## MoSSe (P3m1), under biaxial strain of +1.5% in the (0001) plane, other dimensions fixed
PBE+D3(BJ) results
hole mass (harmonic mean over directions): 0.798 m_e
energy relative to the unstrained cell: 6.016 meV/atom
mean in-plane stress, positive in tension: 3.600 GPa

## Cd2As3I (C2/c), +3% biaxial strain in the (001) plane
DFT (PBEsol) results
calculated smallest direct gap: 0.854 eV

## MnS (R-3m)
DFT (PBE) results
largest spin moment on one atom: 4.039 μB
experimental value: MnS (α, Fm-3m): ordered moment = 5 μB (for Mn, 4.2 K)

## δ′-NbN (P63/mmc), -0.5% biaxial strain in the (0001) plane
DFT (PBEsol) results
remark: without LO-TO splitting
highest zone-center phonon frequency: 666 cm⁻¹

## TiMo$_3$CN$_3$ (P3m1), +0.8% isotropic strain within the (0001) plane
vdW-DF-cx results
volume: 10.1 Å³ per atom

## Sc$_4$GaN$_5$ (C2/m)
DFT (PBE) results
lowest optical phonon at the zone centre (negative if imaginary): 108.7 cm⁻¹

## AlB$_7$N$_8$ (Imm2)
PET-OMAD-S (machine-learned potential) results
remark: doubtful: it includes the strain energy of another functional's geometry
formation energy: -1.06 eV per atom

## V$_3$PdHg$_8$ (P4/mmm)
DFT (PBE) results
net magnetic moment: 0.78 μB per atom

## ZnHgS$_2$ (P3m1)
DFT (PBEsol) results
density: 6.170 g/cm³
mean distance to the nearest neighbour: 2.378 Å
lattice constant a: 3.949 Å
lattice constant c: 6.579 Å
mean distance from the Zn site to its 4 nearest neighbours: 2.364 Å

## Cd$_3$MgSe$_3$Te (P3m1)
GLLB-SC results
mean electron effective mass: 0.13 electron masses

## Sn$_2$GeSiO$_8$ (Cmm2), -1.2% isotropic strain within the (010) plane
DFT (PBEsol) results
mean electron effective mass: 0.25 electron masses

## germanium(II) sulfide (GeS), ultrathin sheet, ε$_{biax}$ = +2.4% in plane
HSE06@PBE results
ionization potential: 5.21 eV

## Ni$_2$CuAl$_5$ (Pm)
DFT (PBEsol) results
calculated band gap: 0.00 eV

## RuCo$_2$NiSi$_8$ (R3m), uniaxial strain ε = -2% along [1-100]
MACE-MPA-0 (machine-learned potential) results
volume: 13.6 Å³ per atom

## WMo$_5$Cr$_2$N$_8$ (Cm)
RPBE results
density of states within about 0.4 eV of the Fermi level: 0.458 states/eV per atom

## hexagonal lanthanum oxysulphide, +1.2% isotropic strain within the (10-10) plane
DFT (PBEsol) results
hole mass (harmonic mean over directions): 1.409 m_e
energy relative to the unstrained cell: 2.780 meV/atom
mean in-plane stress, positive in tension: 2.015 GPa

## TiSi$_5$N$_8$ (Pm)
SevenNet-0 (machine-learned potential) results
volume: 11.2 Å³ per atom

## tetragonal barium titanium oxide (P4mm), +1.5% isotropic strain within the (100) plane
DFT (PBEsol) results
remark: doubtful
hole mass (harmonic mean over directions): 1.200 m_e

## cadmium(II) telluride (CdTe) (P6$_4$22), uniaxial strain ε = -1% along [0001]
DFT (PBEsol) results
lattice constant a: 4.549 Å
lattice constant c: 10.18 Å
density: 6.552 g/cm³
mean distance to the nearest neighbour: 2.838 Å
shortest distance from Te to its first shell of neighbours: 2.838 Å
longest distance from Te to its first shell of neighbours: 2.838 Å
experimental value: unstrained CdTe (F-43m): density = 5.85 g/cm³ (300 K)

## Cr2Ag10Al3 (Immm)
DFT (PBE) results
net magnetic moment: 0.00 μB per atom

## TaMoS2Se2 (P-6m2), -3% biaxial strain in the (0001) plane
PBE+D3(BJ) results
remark: doubtful: the average over energy may be far from the value at the Fermi level itself, and can even change the other way
density of states within about 0.2 eV of the Fermi level: 0.594 states/eV per atom

## ScB$_5$P$_6$ (Amm2)
GFN1-xTB (tight binding) results
volume: 15.4 Å³ per atom

## simple cubic Ge (Pm-3m)
DFT (r2SCAN) results
volume: 19.2 Å³ per atom
experimental value: Ge (Fd-3m): volume = 22.64 Å³/atom (298 K, diffraction)

## anatase TiO2 (I41/amd)
rev-vdW-DF2 results
remark: without LO-TO splitting
highest zone-center phonon frequency: 618 cm⁻¹
experimental value: highest zone-centre phonon = 639 cm⁻¹ (anatase, powder, Raman)

## Sc$_3$NiBC$_3$ (Cm)
SevenNet-0 (machine-learned potential) results
formation energy: -0.54 eV per atom

## mercury(II) telluride (HgTe) (F-43m)
DFT (r2SCAN) results
volume: 35.6 Å³ per atom
experimental value: volume = 34.01 Å³/atom (diffraction)

## Y2ScInN4 (R-3m), +3% biaxial strain in the (10-10) plane, other dimensions held
DFT (PBE) results
mean distance to the nearest neighbour: 2.385 Å
shortest distance from N to its first shell of neighbours: 2.354 Å
longest distance from N to its first shell of neighbours: 2.477 Å

## Hf$_2$Ta$_3$C$_5$ (C2/m)
LDA (VWN) results
density of states within about 0.2 eV of the Fermi level: 0.271 states/eV per atom

## nickel trialuminide (NiAl$_3$) (R-3m)
DFT (PBEsol) results
resistivity times mean free path, ρλ (in the basal plane): 11.15 10⁻¹⁶ Ω m²
resistivity times mean free path, ρλ (along c): 11.66 10⁻¹⁶ Ω m²

## Ge$_4$C (C2/m)
GFN1-xTB (tight binding) results
remark: without LO-TO splitting
highest zone-center phonon frequency: 511 cm⁻¹

## HfNbO4 (#115), pressure: 15 GPa
revPBE results
density of states within about 0.2 eV of the Fermi level: 0.660 states/eV per atom

## GaAlAsSb (P3m1), under 0.5 GPa pressure
CHGNet 0.3.0 (machine-learned potential) results
remark: without LO-TO splitting
highest zone-center phonon frequency: 243 cm⁻¹